Computed values

Hf2Ni (Pnma) / r2SCAN meta-GGA / volume per atom: 18.2 A^3/atom [measured: Hf2Ni (I4/mcm): volume = 17.95 Å³/atom (diffraction)]
GdNiSi (P-6m2), element: H / r2SCAN meta-GGA / mean binding energy of hydrogen in the interstices: 0.54 eV per atom / volumetric swelling on hydrogen uptake: 1.9 % / energy of the H-filled structure relative to competing phases: 102 meV per atom / ΔV per inserted H atom: 1.1 Å³ / average binding energy E_b of the hydrogen filling the structure: 0.54 eV